Calculated properties

PBEsol run on Co1 Fe1 [#221] finished: B0 = 217 GPa [measured: bulk modulus 188 GPa (300 K)]
GFN1-xTB (tight binding) run on SiGe [R-3m] finished: B0 = 77 GPa